Relaxed structures from a DFT study of interstitial P in BaTiO3 (R3m)

They can include metastable forms and reference structures, such as a clean host or a free molecule. Learned potentials proposed many of the starting structures, and made any amorphous part.

A periodic cell (Ba12O36PTi12, charge -1), relaxed in r2SCAN with forces of up to 0.17 eV/Å left:
61
Lattice="-5.6797 6.5584 -4.6628 2.8399 8.198 4.6628 5.6797 6.5584 -4.6628" pbc="T T T"
Ba 0.001 9.839 -6.983
O 1.408 12.217 -7.015
O 0.143 14.598 -7.017
O 2.811 9.779 -6.936
O -1.407 12.276 -6.949
Ti -0.04 13.127 -5.857
Ti -2.742 8.241 -5.841
Ti 2.883 8.272 -5.767
O -4.221 8.894 -4.755
Ba 2.733 11.562 -4.791
O -1.481 8.988 -4.668
O 4.253 8.95 -4.68
Ba 2.826 21.266 -4.664
O 2.831 6.537 -4.624
Ba -0.007 6.653 -4.62
O 1.427 9.035 -4.594
O -0.022 11.431 -4.626
Ba -2.77 11.482 -4.65
O 1.417 13.882 -4.635
O 4.228 13.904 -4.581
O 2.821 16.338 -4.608
Ba 0.11 16.256 -4.546
Ti 5.951 9.724 -3.556
Ti -2.834 5.006 -3.47
Ti 2.903 14.76 -3.48
Ti 0.076 9.868 -3.408
P 4.115 10.484 -2.52
O -4.269 10.562 -2.372
Ba 5.769 13.261 -2.374
Ba -0.021 3.266 -2.265
O -1.454 5.718 -2.323
Ba 2.743 8.016 -2.293
Ba -2.77 8.174 -2.281
O -0.034 8.219 -2.316
O -1.51 10.64 -2.29
O -2.87 13.047 -2.292
Ba -0.031 13.132 -2.337
O 1.41 15.547 -2.276
O 4.218 15.552 -2.305
O -0.003 17.984 -2.305
O 1.441 5.797 -2.189
O 1.223 10.699 -2.243
O 2.763 13.128 -2.218
O 4.613 11.359 -1.286
Ti -2.783 11.512 -1.17
Ti 0.083 6.477 -1.098
Ti 2.729 11.645 -1.027
O 0.118 4.908 -0.073
O 1.388 7.396 0.027
O 4.252 7.375 -0.016
Ba -0.031 9.834 0.04
O -1.506 12.249 0.001
O 6.995 12.269 0.024
O -0.016 14.69 0.036
O 2.794 9.833 0.084
O 1.293 12.272 0.078
O 4.007 12.586 0.425
Ti 5.631 13.099 1.114
Ti 2.859 8.31 1.166
O 4.227 8.948 2.309
O 1.429 9.018 2.358

A periodic cell (Ba12O36PTi12, charge +1), relaxed in r2SCAN with forces of up to 0.27 eV/Å left:
61
Lattice="-5.6797 6.5584 -4.6628 2.8399 8.198 4.6628 5.6797 6.5584 -4.6628" pbc="T T T"
Ba -0.014 9.865 -6.894
O 2.844 9.855 -6.909
O 1.308 12.279 -6.903
O -0.052 14.649 -6.914
O 1.443 17.172 -6.885
Ti 2.904 8.254 -5.864
Ti -2.895 8.199 -5.808
Ti 0.14 13.189 -5.682
O 1.567 18.813 -4.684
Ba -5.611 6.587 -4.62
Ba -0.042 6.567 -4.621
O -4.237 9.037 -4.603
O 1.427 9.023 -4.567
O 4.307 9.038 -4.629
O 0.002 11.477 -4.558
Ba 2.835 11.471 -4.625
O -1.407 13.941 -4.57
O 1.427 13.939 -4.624
O 4.262 13.966 -4.58
Ba 0 16.345 -4.626
O 2.849 16.385 -4.567
O -2.833 6.522 -4.535
O -1.364 9.019 -4.525
Ba -2.65 11.486 -4.145
Ti 5.709 9.903 -3.555
Ti 0.053 9.779 -3.501
Ti 2.864 14.757 -3.285
Ba 5.721 13.109 -2.465
O 3.742 5.545 -2.267
O 1.288 6.199 -2.335
Ba -2.871 8.188 -2.295
Ba 2.904 8.238 -2.288
O 1.468 10.671 -2.271
O 4.273 10.654 -2.321
O 2.866 13.124 -2.329
O 4.26 15.608 -2.284
O 0.212 17.745 -2.32
O -1.438 5.776 -2.211
O -0.081 8.283 -2.205
Ba 0.034 13.098 -2.237
O 1.466 15.46 -2.242
O -1.394 15.573 -2.219
O -1.365 10.665 -2.123
P 2.214 4.899 -2.032
Ti 2.876 11.369 -1.194
Ti -0.175 6.688 -1.135
Ti -2.76 11.31 -1.003
O 4.272 12.306 -0.137
O 5.716 14.834 -0.104
O 2.888 9.896 0.011
O 0.019 4.909 0.064
O 1.463 7.429 0.105
Ba 0.052 9.845 0.052
O -1.392 12.295 0.11
O 1.401 12.33 0.091
Ti 5.762 13.131 0.563
Ti 0.003 13.106 1.138
Ti 2.853 8.107 1.204
Ba 2.766 11.411 2.299
O 2.855 6.666 2.41
O 1.42 9.098 2.369

A periodic cell (Ba12O36PTi12, charge +3), relaxed in r2SCAN with forces of up to 0.70 eV/Å left:
61
Lattice="-5.6797 6.5584 -4.6628 2.8399 8.198 4.6628 5.6797 6.5584 -4.6628" pbc="T T T"
Ba 0.038 13.148 -9.246
Ba 0.055 9.833 -6.871
O 2.828 9.875 -6.946
O 1.367 12.307 -6.872
Ti 2.972 8.26 -5.869
Ti 0.133 13.196 -5.735
Ti -2.882 8.133 -5.621
O 4.205 8.982 -4.661
O -2.863 6.599 -4.598
Ba -0.021 6.588 -4.602
O -4.254 9.015 -4.63
O -1.467 9.044 -4.587
O 1.356 9.054 -4.591
O -0.083 11.456 -4.553
Ba 2.841 11.49 -4.628
O 1.383 13.951 -4.621
Ba -0.014 16.351 -4.623
O 2.812 16.418 -4.529
Ba -2.899 11.522 -3.765
Ti 0.034 9.859 -3.549
Ti 5.668 9.875 -3.457
Ti -2.708 4.888 -3.392
Ti 2.81 14.784 -3.26
O 4.119 5.612 -2.504
Ba 5.653 13.15 -2.48
O 1.648 5.591 -2.446
Ba 0.029 3.285 -2.309
O -1.401 5.71 -2.299
O 0.03 8.091 -2.283
O 5.583 8.086 -2.264
Ba 2.836 8.185 -2.312
O 4.165 10.637 -2.349
O 1.394 10.657 -2.29
O 2.805 13.149 -2.335
O 4.228 15.579 -2.33
Ba -2.831 8.182 -2.226
O 6.885 10.455 -2.203
Ba 0.024 13.123 -2.243
O 1.427 15.594 -2.249
O -1.374 10.602 -2.047
P 2.92 4.867 -1.762
Ti 2.808 11.343 -1.228
Ti -0.043 6.684 -1.048
Ti -2.648 11.372 -0.845
O 4.224 12.309 -0.168
O 7.099 12.29 -0.192
O 5.648 14.783 -0.149
O 1.417 7.342 0.018
O -1.394 7.361 -0.002
O 2.835 9.909 -0.008
O 0.011 4.856 0.055
O 4.216 7.391 0.082
Ba 0.074 9.817 0.059
O -1.449 12.304 0.147
O 1.358 12.343 0.071
Ti 5.666 13.115 0.52
Ti 2.963 8.198 1.243
O 5.726 11.646 2.161
O 1.394 9.12 2.341
O 4.311 9.132 2.37
O 2.89 6.835 2.481

A periodic cell (Ba12O36PTi12, atomic moments summing to 0.6 μB), relaxed in r2SCAN with forces of up to 0.19 eV/Å left:
61
Lattice="-5.6797 6.5584 -4.6628 2.8399 8.198 4.6628 5.6797 6.5584 -4.6628" pbc="T T T"
O -2.829 9.786 -6.952
Ba 0.012 9.85 -6.981
O -1.41 12.291 -6.95
O 1.391 12.268 -7.023
O 0.075 14.698 -7.011
O 2.796 9.784 -6.933
Ti -2.707 8.238 -5.843
Ti 2.886 8.287 -5.763
Ti -0.058 13.129 -5.829
O -4.21 8.898 -4.75
Ba 2.696 11.587 -4.824
O 4.26 8.93 -4.71
O -1.467 8.988 -4.661
Ba 2.824 21.272 -4.661
O 2.824 6.529 -4.606
Ba 0.008 6.635 -4.609
O 1.432 9.043 -4.58
Ba -2.767 11.489 -4.647
O -0.029 11.457 -4.639
O 1.397 13.898 -4.647
O 4.222 13.901 -4.581
O 2.83 16.339 -4.599
Ba 0.121 16.274 -4.529
Ti 6.017 9.701 -3.554
Ti -2.838 5.019 -3.476
Ti 2.918 14.775 -3.48
Ti 0.075 9.858 -3.401
P 4.058 10.454 -2.596
O -4.235 10.561 -2.376
Ba -0.019 3.278 -2.267
O -1.468 5.714 -2.317
Ba 2.722 7.986 -2.276
Ba -2.759 8.171 -2.266
O -0.035 8.21 -2.301
O -1.499 10.644 -2.289
O -2.86 13.056 -2.287
Ba -0.026 13.138 -2.338
Ba 5.782 13.276 -2.348
O 1.419 15.541 -2.265
O 4.211 15.537 -2.303
O 1.396 5.763 -2.171
O 1.21 10.7 -2.238
O 2.774 13.091 -2.223
O 4.607 11.283 -1.394
Ti -2.76 11.516 -1.175
Ti 0.07 6.481 -1.075
Ti 2.716 11.644 -1.021
O 0.051 4.888 0.011
O 1.375 7.376 0.029
O 4.247 7.377 -0.019
Ba -0.023 9.836 0.05
O 2.804 9.828 0.048
O -1.494 12.257 0.005
O 6.996 12.267 0.025
O -0.013 14.698 0.038
O 1.311 12.282 0.084
O 4.052 12.529 0.377
Ti 5.652 13.084 1.103
Ti 2.866 8.321 1.183
O 1.434 9.022 2.341
O 4.229 8.96 2.302

A periodic cell (Ba12O36PTi12, charge +4, atomic moments summing to 0.8 μB), relaxed in r2SCAN with forces of up to 0.22 eV/Å left:
61
Lattice="-5.6797 6.5584 -4.6628 2.8399 8.198 4.6628 5.6797 6.5584 -4.6628" pbc="T T T"
O -1.419 12.222 -6.983
O -2.842 9.736 -6.869
O 2.852 9.861 -6.921
O 1.428 12.266 -6.932
O -0.009 14.645 -6.863
Ti 2.83 8.334 -5.898
Ti 0.056 13.101 -5.866
Ti -2.844 8.218 -5.823
Ba 5.655 6.58 -4.666
O 2.847 6.472 -4.585
O -1.397 8.988 -4.585
O 1.419 9.038 -4.609
O -0.013 11.412 -4.587
Ba 2.858 11.522 -4.624
O 1.437 13.844 -4.582
O -1.462 13.855 -4.556
O 2.801 16.322 -4.568
O -2.845 6.497 -4.548
O -4.261 9.027 -4.527
O 4.251 9.066 -4.542
Ba -0.013 15.973 -4.332
Ti 0.001 9.819 -3.631
Ti 5.677 9.839 -3.64
Ti 2.809 14.82 -3.52
Ti -2.827 5.038 -3.437
Ti 2.836 5.081 -3.387
Ba 5.685 13.664 -2.695
O -1.409 5.735 -2.306
O 1.412 5.685 -2.345
Ba -2.861 8.235 -2.291
O 0.023 8.165 -2.3
Ba 2.871 8.235 -2.297
O -1.503 10.657 -2.269
O 1.505 10.658 -2.269
Ba 0.003 13.095 -2.287
O 4.243 15.694 -2.286
Ba 2.809 18.029 -2.332
O 2.925 13.065 -2.249
O -1.413 15.525 -2.183
O 1.437 15.505 -2.226
O 4.522 10.71 -2.003
O 6.842 10.703 -2.001
Ti -0.046 6.66 -1.26
Ti 2.695 11.55 -1.18
Ti -2.698 11.551 -1.179
P 5.683 11.576 -1.173
O -1.437 7.407 -0.076
O 1.473 7.415 -0.056
O 6.845 12.04 -0.077
O 4.518 12.051 -0.081
Ba 2.831 4.94 0.025
Ba 0.001 9.915 -0.031
O 1.486 12.29 0.047
Ba 2.866 14.774 -0.021
O 0.013 4.878 0.108
O 2.879 9.786 0.092
O -1.489 12.287 0.05
Ti 2.857 8.226 1.085
Ba 2.874 11.468 2.329
O 2.762 6.503 2.425
O 1.426 9.151 2.411

A periodic cell (Ba12O36PTi12, charge +5), relaxed in r2SCAN:
61
Lattice="-5.6797 6.5584 -4.6628 2.8399 8.198 4.6628 5.6797 6.5584 -4.6628" pbc="T T T"
Ba 0.009 13.12 -9.283
Ba -0.029 9.837 -6.956
O 1.398 12.265 -6.976
O -1.413 12.299 -6.899
O 0.014 14.701 -6.899
Ti 0.035 13.267 -5.759
Ba 2.679 11.228 -4.961
O 2.805 6.448 -4.584
O -4.208 8.936 -4.608
O -1.434 8.975 -4.612
O 4.314 8.978 -4.602
Ba -2.806 11.436 -4.62
O 1.38 13.936 -4.619
O 2.855 16.32 -4.638
Ba -0.022 6.571 -4.534
O 1.373 8.963 -4.484
O 0.018 11.373 -4.506
O 1.356 18.821 -4.526
O 4.008 13.407 -3.956
Ti -0.134 9.722 -3.61
Ti 5.705 9.825 -3.63
Ti 2.635 14.895 -3.382
Ti 3.056 5.009 -3.35
Ti 3.49 12.287 -2.573
O 4.459 10.701 -2.504
O 1.323 15.758 -2.386
O 2.717 3.301 -2.291
O 1.409 5.715 -2.323
Ba -2.842 8.121 -2.33
Ba 2.845 8.242 -2.315
O -2.794 13.128 -2.285
Ba -0.115 13.062 -2.301
Ba -0.056 3.227 -2.174
O -1.384 5.711 -2.205
O -4.138 10.647 -2.249
O -1.366 10.617 -2.203
Ba 6.061 13.125 -2.16
O 4.203 15.551 -2.242
O 5.609 17.898 -2.235
O -0.031 8.154 -2.134
O 1.943 11.009 -2.002
O 2.347 13.537 -2.033
Ti 0.094 6.415 -1.264
Ti -0.127 16.441 -1.272
Ti -2.773 11.29 -1.168
Ti 5.64 16.288 -1.217
P 2.409 11.239 -0.531
O 3.724 12.074 -0.493
O 0.141 4.831 -0.009
O 4.237 7.41 0.049
Ba 5.609 9.91 -0.047
O 0.02 14.613 0.042
O 1.448 7.354 0.115
Ba -0.152 9.624 0.129
O 2.699 9.881 0.092
O -1.436 12.253 0.087
O 1.33 12.008 0.205
Ti -0.19 13.152 1.137
Ti 2.84 8.032 1.208
O 1.384 8.982 2.415
O 4.241 9.034 2.366

A periodic cell (Ba12O36PTi12, charge +5), relaxed in r2SCAN with forces of up to 0.12 eV/Å left:
61
Lattice="-5.6797 6.5584 -4.6628 2.8399 8.198 4.6628 5.6797 6.5584 -4.6628" pbc="T T T"
O 2.903 9.77 -6.884
Ba 0.044 9.888 -6.93
O 0.01 14.796 -6.93
O 1.282 12.278 -6.782
Ti -2.844 8.399 -5.919
Ti 0.06 13.31 -5.805
O 2.85 6.548 -4.589
Ba -5.594 6.577 -4.614
O -1.383 8.872 -4.628
O 1.475 9.029 -4.592
O 4.306 9.019 -4.578
Ba 2.796 11.491 -4.615
O 1.412 13.946 -4.605
O 4.275 13.989 -4.617
O 2.837 16.395 -4.595
O 1.502 18.921 -4.641
O -2.866 6.491 -4.468
O -0.48 11.469 -4.306
Ti 0.012 9.314 -3.592
Ti 5.664 9.832 -3.553
Ti 3.037 14.774 -3.478
Ti 2.919 5.108 -3.413
P -0.853 11.416 -2.804
O -1.61 10.181 -2.371
O -1.886 12.501 -2.409
Ba -0.005 3.299 -2.311
O 2.836 3.358 -2.267
O 1.382 5.738 -2.302
O 4.203 5.788 -2.272
Ba -2.927 8.053 -2.318
O 0.114 8.105 -2.259
Ba 2.897 8.208 -2.3
O 4.115 10.683 -2.279
O 0.582 11.061 -2.258
Ba 5.736 13.14 -2.307
O 2.921 13.16 -2.292
O 4.303 15.574 -2.305
O 1.462 15.836 -2.258
O -1.404 5.736 -2.196
O 7.102 10.775 -2.215
Ba 0.359 13.711 -2.162
Ti -0.086 6.437 -1.176
Ti 5.816 16.399 -1.227
Ti 3.038 11.624 -1.068
Ti -2.99 11.349 -0.955
Ba 2.609 4.979 -0.09
O 4.279 7.523 0.049
O 2.785 9.899 -0.017
Ba 5.702 9.897 0.033
O 4.299 12.293 0.013
Ba 2.901 14.676 0.014
O 1.401 2.554 0.091
O -0.065 4.946 0.08
Ba 0.045 9.805 0.073
O -1.369 12.218 0.131
O 1.458 12.34 0.067
O 1.539 7.407 0.195
Ti 2.91 8.377 0.998
Ti 0.005 13.051 1.07
O 1.487 8.977 2.446
O 4.28 9.124 2.412

A periodic cell (Ba12O36PTi12, charge +3), relaxed in r2SCAN with forces of up to 0.33 eV/Å left:
61
Lattice="-5.6797 6.5584 -4.6628 2.8399 8.198 4.6628 5.6797 6.5584 -4.6628" pbc="T T T"
Ba 0.028 13.12 -9.241
Ba 0.026 9.886 -6.989
O -2.772 9.847 -6.89
O 2.816 9.782 -6.881
O 1.431 12.307 -6.933
O 0.085 14.749 -6.94
O -1.358 12.372 -6.847
Ti 0.103 13.154 -5.958
Ti -2.652 8.316 -5.838
Ti 2.674 8.252 -5.799
Ba 0.279 16.544 -4.763
O -4.266 8.998 -4.659
Ba -2.829 11.445 -4.681
Ba 2.845 11.457 -4.676
Ba -0.013 6.543 -4.628
O -1.4 9.028 -4.6
O 1.393 9.024 -4.557
O 4.279 9.003 -4.551
O 1.468 13.963 -4.579
O -1.241 14.211 -4.628
O 2.91 16.391 -4.595
O 2.812 6.544 -4.538
O 0.008 11.456 -4.526
O 4.199 13.926 -4.544
Ti 5.679 9.797 -3.625
Ti 2.843 14.719 -3.558
Ti 0.015 9.898 -3.503
O -1.241 15.691 -2.539
Ba -2.807 8.168 -2.363
Ba -0.015 3.304 -2.291
O -1.434 5.697 -2.284
O -0.024 8.139 -2.25
Ba 2.838 8.172 -2.331
O -4.149 10.703 -2.272
Ba 0.041 13.114 -2.298
O 1.38 5.722 -2.238
O -1.385 10.623 -2.247
O 1.422 10.606 -2.209
O 4.194 10.645 -2.246
Ba 5.324 12.906 -2.211
O -2.709 13.016 -2.156
O 2.77 13.061 -2.236
O 1.443 15.619 -2.247
O 4.256 15.558 -2.206
Ti -0.038 6.512 -1.298
Ti -2.757 11.342 -1.166
Ti 2.775 11.467 -1.234
O 1.262 7.257 0.041
Ba -0.021 9.811 0.042
O 0.003 14.688 0.03
O -0.032 4.855 0.083
O 3.114 9.849 0.064
O 1.425 12.217 0.079
O -1.363 12.263 0.09
O 4.292 12.311 0.11
O 7.103 12.362 0.085
P 3.639 8.655 0.891
Ti 0.019 13.104 1.07
Ti 5.683 13.138 1.096
Ti 1.876 7.594 1.672
O 1.32 9.042 2.538

A periodic cell (Ba12O36PTi12, charge +1), relaxed in r2SCAN with forces of up to 0.31 eV/Å left:
61
Lattice="-5.6797 6.5584 -4.6628 2.8399 8.198 4.6628 5.6797 6.5584 -4.6628" pbc="T T T"
O 1.382 12.311 -7.055
O -2.808 9.823 -6.958
O 2.827 9.797 -6.9
O 0.169 14.712 -6.938
Ti -0.137 13.084 -5.831
Ba 2.546 11.566 -4.897
O -4.158 8.948 -4.762
Ba -2.786 11.497 -4.653
O -0.048 11.568 -4.671
O -2.807 6.519 -4.607
Ba -0.026 6.56 -4.616
O 2.832 6.583 -4.576
O -1.389 9.052 -4.589
O 1.392 9.056 -4.607
O 4.256 13.889 -4.573
O 1.45 13.991 -4.583
Ba 0.109 16.395 -4.558
O 2.886 16.432 -4.618
O 4.255 9.46 -4.113
Ti -2.899 4.995 -3.539
Ti -0.043 9.741 -3.484
Ti 2.817 14.645 -3.495
Ti 6.207 9.584 -3.362
P 4.324 10.721 -3.024
Ba -0.034 3.282 -2.26
O -1.409 5.733 -2.268
O 1.406 5.729 -2.31
O 4.268 5.793 -2.28
Ba 2.68 8.058 -2.306
O 0.002 8.272 -2.311
O -4.089 10.62 -2.264
O -1.384 10.697 -2.267
O 1.406 10.733 -2.26
O -2.82 13.111 -2.258
Ba -0.049 13.136 -2.342
Ba 5.791 13.191 -2.282
O -1.356 15.566 -2.289
O 1.458 15.599 -2.266
O 4.273 15.574 -2.267
Ba 2.805 18.041 -2.346
Ba -2.692 8.128 -2.242
O 2.772 13.202 -2.228
O 3.945 10.166 -1.602
Ti 0.027 16.393 -1.285
Ti 5.537 16.376 -1.25
Ti -0.002 6.408 -1.094
Ti -2.734 11.468 -1.132
Ti 2.622 11.539 -1.118
O 0.199 4.955 -0.068
O 4.24 7.458 -0.009
Ba -0.034 9.809 0.041
O 4.267 12.332 0.046
Ba 8.499 14.723 0
O 1.434 7.414 0.095
O -1.394 12.31 0.051
O 1.38 12.302 0.08
O 7.081 12.325 0.053
O 2.642 9.862 0.31
Ti 2.826 8.242 1.132
Ti 5.608 13.104 1.08
O 1.389 9.067 2.57

A periodic cell (Ba12O36PTi12, charge +3), relaxed in r2SCAN with forces of up to 0.13 eV/Å left:
61
Lattice="-5.6797 6.5584 -4.6628 2.8399 8.198 4.6628 5.6797 6.5584 -4.6628" pbc="T T T"
O 1.377 12.344 -6.969
O 1.434 17.24 -6.923
Ti -0.022 13.101 -5.953
Ti -2.921 8.325 -5.819
Ba 2.785 11.471 -4.667
O 1.413 13.971 -4.714
O 2.841 16.404 -4.711
O -2.791 6.539 -4.625
O 2.795 6.558 -4.552
O -4.238 9.019 -4.64
O -1.391 9.001 -4.646
O 1.372 9.038 -4.596
O 4.292 9.083 -4.565
Ba -2.823 11.493 -4.637
O -0.004 11.468 -4.639
O 4.214 13.967 -4.425
Ti 0.006 9.886 -3.672
Ti 2.636 14.896 -3.728
Ti 5.554 9.781 -3.407
P -0.05 6.598 -2.808
O 1.338 15.651 -2.525
Ba -2.893 8.229 -2.4
O 2.773 12.882 -2.392
Ba -0.033 13.13 -2.382
O 4.414 15.774 -2.405
Ba 2.837 18.083 -2.387
Ba -0.014 3.298 -2.312
O -2.775 3.375 -2.262
Ba 2.829 8.207 -2.311
O 5.664 8.197 -2.293
O 1.384 10.58 -2.271
O -1.443 10.661 -2.321
O -1.421 15.603 -2.267
O 2.801 3.326 -2.23
O 4.23 5.783 -2.246
O 4.246 10.601 -2.248
O -2.833 13.107 -2.24
O -1.28 5.873 -2.089
O 1.201 5.888 -2.081
O -0.041 8.033 -2.096
Ba 5.689 13.137 -2.104
Ti -2.829 11.469 -1.333
Ti 5.713 16.474 -1.288
Ti 2.729 11.442 -1.246
Ba 2.87 14.752 -0.779
Ti -0.021 6.583 -0.436
Ba -0.016 0.027 -0.012
Ba 0.001 9.901 0.013
Ba 5.606 9.903 -0.001
O -1.386 12.318 0.039
O 1.412 12.325 0.032
O 4.214 7.418 0.074
O 2.812 9.81 0.093
O 7.061 12.336 0.091
O 4.253 12.358 0.104
O -0.006 4.925 0.247
O 1.401 7.414 0.27
Ti -0.047 13.108 0.991
Ti 5.7 13.114 1.055
Ti 2.951 8.285 1.19
O 1.441 9.092 2.461

A periodic cell (Ba12O36PTi12, charge +5), relaxed in r2SCAN with forces of up to 0.16 eV/Å left:
61
Lattice="-5.6797 6.5584 -4.6628 2.8399 8.198 4.6628 5.6797 6.5584 -4.6628" pbc="T T T"
O 2.841 9.844 -6.952
O 1.473 12.344 -6.957
O -1.227 12.465 -7.041
Ba 0.044 9.796 -6.865
O 0.036 14.822 -6.947
Ti 0.137 13.061 -5.933
Ba -2.486 11.415 -5.246
Ti 2.804 17.994 -5.208
Ba 2.874 11.509 -4.7
O -2.813 6.526 -4.597
O -4.253 8.983 -4.57
O 1.487 9.036 -4.609
O -1.304 9.05 -4.613
O 4.354 9.11 -4.643
O 0.096 11.494 -4.646
O 1.445 13.994 -4.641
O 2.925 16.345 -4.538
O 1.466 18.862 -4.375
Ti 0.148 9.786 -3.689
Ti -2.666 4.978 -3.517
Ti 5.626 9.629 -3.474
Ti 2.623 14.707 -3.406
O -2.323 10.876 -2.642
O 1.433 5.739 -2.372
Ba 2.878 8.178 -2.38
O 4.164 10.699 -2.375
O -1.34 5.704 -2.295
Ba -2.809 8.18 -2.328
O -0.037 8.292 -2.321
O 1.32 10.677 -2.266
Ba -0.102 13.079 -2.345
O 2.732 13.108 -2.33
Ba 5.366 13.303 -2.313
O 1.387 15.514 -2.316
O 4.246 15.641 -2.262
O -0.052 17.859 -2.319
O -1.47 15.499 -2.226
O 6.842 10.782 -1.77
Ti 0.017 6.806 -1.272
Ti 2.769 11.421 -1.296
Ti 5.694 16.417 -1.338
Ti -0.155 16.362 -1.193
O -1.317 7.26 -0.057
O 1.425 7.473 -0.1
O 2.814 9.848 0.009
Ba 0.019 9.857 0.038
O -1.389 12.288 0.009
O 1.406 12.302 0.033
O 4.267 12.321 -0.024
O 5.689 14.739 0.001
Ba 8.493 14.735 -0.019
Ba 2.791 14.768 -0.024
O 4.17 7.391 0.111
Ba 5.528 9.778 0.125
O 0.955 4.936 0.673
Ti 2.774 8.233 0.97
Ti 5.507 13.202 1
P 1.95 4.991 1.852
O 2.331 6.424 2.274
O 1.367 9.048 2.337
Ba 2.853 11.47 2.288

A periodic cell (Ba12O36PTi12, charge +5), relaxed in r2SCAN with forces of up to 0.40 eV/Å left:
61
Lattice="-5.6797 6.5584 -4.6628 2.8399 8.198 4.6628 5.6797 6.5584 -4.6628" pbc="T T T"
Ba -0.008 10.307 -7.283
O -2.754 9.819 -6.907
O 2.767 9.82 -6.898
O 1.417 12.41 -6.94
O 0.015 14.8 -6.919
O 1.426 17.256 -6.947
Ti -0.018 13.269 -5.91
P 0.018 8.213 -5.76
Ti -3.017 8.307 -5.836
Ti 3.03 8.316 -5.841
O 1.144 8.849 -4.824
O -1.114 8.853 -4.828
Ba 2.827 11.535 -4.669
O 2.774 6.54 -4.575
O -2.769 6.556 -4.579
O -4.193 9.055 -4.608
O 4.199 9.05 -4.601
O 0.009 11.424 -4.594
O 1.427 14.013 -4.551
O 4.274 13.997 -4.539
O 2.857 16.399 -4.548
Ba -0.036 6.104 -4.283
Ti 2.842 14.78 -3.67
Ti 2.809 5.025 -3.509
Ti 5.688 10.009 -3.433
Ti -0.003 10.062 -3.357
Ba -0.003 3.288 -2.282
O 4.273 5.851 -2.298
O 0.003 8.141 -2.258
Ba -2.83 8.224 -2.343
Ba 2.82 8.221 -2.323
O -1.42 10.645 -2.335
O 1.436 10.635 -2.32
O 4.263 10.676 -2.267
O -2.818 13.119 -2.284
Ba 0.017 13.183 -2.3
Ba 5.669 13.192 -2.289
O -1.332 15.611 -2.272
O -1.397 5.74 -2.16
O 1.447 5.705 -2.228
O 2.837 13.085 -2.184
O 3.983 15.746 -2.017
O 1.725 15.753 -2.019
Ti -0.004 6.628 -1.165
Ti 2.892 11.508 -1.198
Ti -2.913 11.623 -1.235
Ba 0.002 0.106 -0.02
Ba 2.85 4.986 -0.01
O 4.262 7.425 0.045
Ba 0.006 9.904 0.027
Ba 5.69 9.913 0.028
O -1.389 12.383 0.001
O 7.109 12.368 -0.029
O 0.003 4.903 0.125
O 1.442 7.396 0.072
O 2.838 9.814 0.068
O 4.289 12.248 0.091
O 1.372 12.251 0.108
Ti 2.842 8.22 1.021
Ti -0.034 13.175 1.095
O 1.35 9.053 2.391
